DFT results

1. Na2Sb2TeSe3 (space group Pm), -3% (001) biaxial strain: PET-OMat-S (machine-learned potential) volume 27.1 Å³ per atom
2. Ga5InN6 (space group C2/m): PBEsol volume 10.0 Å³ per atom
3. LiAlBiNbO6 (space group Pm): PBEsol volume 11.8 Å³ per atom
4. YScIn2N4 (space group Cm): PBE volume 13.1 Å³ per atom
5. scandium aluminate (space group R3): MACE-MPA-0 (machine-learned potential) volume 10.3 Å³ per atom; vs observed: ScAlO3 (Pnma): volume = 9.30 Å³/atom (283 K, diffraction)
6. HfTi4C2N3 (space group R3m): r2SCAN volume 10.2 Å³ per atom
7. TaTiMoP3 (space group P3m1): PBEsol volume 14.8 Å³ per atom
8. Pb2ZrSiO6 (space group P4mm): MACE-MPA-0 (machine-learned potential) volume 13.0 Å³ per atom